Computed values

4H-ZnS in P63mc, -2.4% uniaxial strain along [11-20] / GGA-PBEsol (remark: without LO-TO splitting) / highest zone-center phonon 341 cm⁻¹; vs experiment: unstrained ZnS (F-43m): highest zone-centre phonon = 276.9 cm⁻¹ (inelastic neutron scattering at room temperature)